Computed values

crystal  space group  case  method  remark  result  expt.
AuIn4  Ccce  -  MACE-MPA-0 (machine-learned potential)  -  Voigt–Reuss–Hill shear modulus 6.91 GPa; Hill Young's modulus EH 19.67 GPa; Poisson's ratio (Hill) 0.423; longitudinal wave velocity of the polycrystalline aggregate 2.464 km s⁻¹; polycrystalline shear wave velocity 0.902 km s⁻¹; elastic Debye temperature θD 103.4 K  -
B6O  R-3m  -1.6% uniaxial strain along [1-100]  DFT (PBEsol)  -  static dielectric constant 6.4  -
CsPbFBr2  P4/mmm  -2.25% [110] uniaxial strain, lateral dimensions fixed  PBE0@PBE  -  calculated minimum direct band gap 2.872 eV  -
ordered PbS0.75Se0.25  Cmmm  -  DFT (PBEsol)  -  a-axis length 8.418 angstrom; unit cell dimension b 11.90 angstrom; lattice parameter c 4.209 angstrom; crystallographic density Dx 7.906 g/cc; average nearest-neighbor distance 2.957 angstrom  -
Sr2TiIrO6  P4/mmm  -  DFT (PBEsol)  -  calculated band gap 0.00 eV  -
PbZrO2Se  P4/mmm  at 5 GPa  r2SCAN meta-GGA  -  calculated band gap 1.28 eV  -
omega-phase Hf  -  -  DFT (PBE)  -  near-Fermi-level density of states (DOS, window half-width ≈ 0.2 eV) 0.796 states/eV per atom  -
YIn3O6  R3  on the lattice of BiIn3O6  DFT (PBE)  doubtful  directional harmonic mean hole mass ⟨1/mh*⟩⁻¹ 3.402 m_0  -
La2TaAsO8  Cm  -  DFT (PBE)  -  calculated minimum direct band gap 2.386 eV  -
SnSi5C6  P3m1  -  GFN1-xTB (tight binding)  -  polycrystalline shear wave velocity 5.598 km s⁻¹; elastic Debye temperature θD 816.8 K  -
FeCoGa2  P4/mmm  on the lattice of FePtGa2  DFT (PBEsol)  -  net magnetic moment μ 0.15 μB per atom  -
Sc4HfGeSi2O14  Cm  -  rSCAN  -  electron band mass 2.36 m_0  -
CuCNTe  R3m  -  r2SCAN meta-GGA  doubtful: it includes the strain energy of another functional's geometry  E_f 0.32 eV per atom  -
Co4NiSi10  I4/m  -  DFT (PBE)  -  cell volume per atom 12.9 Å3/atom  -
Ta4MnS8  P63/mmc  under biaxial strain of +2.4% in the (0001) plane, other dimensions fixed  DFT (PBE)  -  largest atomic spin magnetic moment 3.993 Bohr magnetons; ΔE vs. the undeformed cell 15.63 meV/atom; ⟨σ∥⟩ (tension positive) 5.488 GPa  unstrained Mn0.25TaS2 (alloy): ordered moment = 4.2 μB (for Mn, 4.2 K)
TiZr2S6  -  sheet, +1.2% uniaxial strain in its plane, at right angles to a shortest lattice vector  DFT (PBE)  -  IP 6.18 eV  -
ReSTe  R3m  (0001) biaxial strain, ε = +1%  rev-vdW-DF2  -  near-Fermi-level density of states (DOS, window half-width ≈ 0.2 eV) 0.812 states/eV per atom; average band velocity magnitude at EF 2.855 10⁵ m/s  -
Ba4PdO6  R-3c  -  HSE06@PBE  -  calculated minimum direct band gap 2.826 eV  -
ordered YSc0.5Ga0.5N2  R3m  -  DFT (PBEsol)  -  directional harmonic mean hole mass ⟨1/mh*⟩⁻¹ 0.589 m_0  -
YCr2B6  Immm  -  r2SCAN meta-GGA  -  E_f -0.55 eV per atom  -
Na  Im-3m  -  PBE+D3(BJ)  -  bulk modulus K 9 GPa  bulk modulus = 6.8 GPa (300 K)
MoTa2  P-3m1  -  DFT (PBEsol)  -  near-Fermi-level density of states (DOS, window half-width ≈ 0.2 eV) 0.910 states/eV per atom; Voigt–Reuss–Hill shear modulus 66.43 GPa; Hill Young's modulus EH 181.8 GPa; C11 314.0 GPa; C12 194.5 GPa; C13 192.0 GPa  -
L10 NiFe  -  (001) biaxial strain, ε = -1.5%  EAM (force field)  -  cell volume per atom 11.2 Å3/atom  unstrained NiFe (P4/mmm): volume = 11.49 Å³/atom (diffraction)
Ru5Pt3Ag2  Cmmm  -1.5% [100] uniaxial strain  DFT (PBE)  -  largest Pt–ligand distance in the first coordination shell 2.835 angstrom; average lateral strain 0.551 %  -
1T-SnSSe  -  (0001) biaxial strain, ε = +0.8%  HSE06@PBE  -  calculated minimum direct band gap 1.765 eV  -
rutile SnO2  P42/mnm  [100], [001] shear strain component = +3.6%  AM05  without LO-TO splitting  top zone-centre optical mode 717 cm-1  unstrained SnO2 (rutile, P42/mnm): highest zone-centre phonon = 779.5 cm⁻¹ (powder, 80 K, Raman spectroscopy)
NaLaHfTiO6  F-43m  -  DFT (PBEsol)  doubtful  directional harmonic mean hole mass ⟨1/mh*⟩⁻¹ 1.350 m_0  -
M'-YTaO4  P2/c  (001) biaxial strain, ε = -2.4%  DFT (PBE)  -  cell volume per atom 12.2 Å3/atom  unstrained YTaO4 (P2/c): volume = 12.22 Å³/atom (diffraction)
MgScAlO4  R3m  -  DFT (PBE)  without LO-TO splitting  top zone-centre optical mode 701 cm-1  MgScAlO4 (alloy, R-3m): highest zone-centre phonon = 840 cm⁻¹ (polarised Raman scattering)
ordered CdSe0.5Te0.5  P-4m2  -  bond-order (force field)  -  total energy with respect to the Pmc21 structure 3.52 meV/atom  -
Ga2NP  P3m1  ordered P3m1 structure with 12% unlike-atom pairs  DFT (PBE)  -  E_f -0.21 eV per atom  -
La2RuAlO6  P4/mmm  at p = 4 GPa  DFT (PBE)  -  a-axis length 5.506 angstrom; lattice parameter c 3.827 angstrom; crystallographic density Dx 7.182 g/cc; average nearest-neighbor distance 2.056 angstrom; average Ru-site bond length (6 nearest neighbors) 1.986 angstrom  -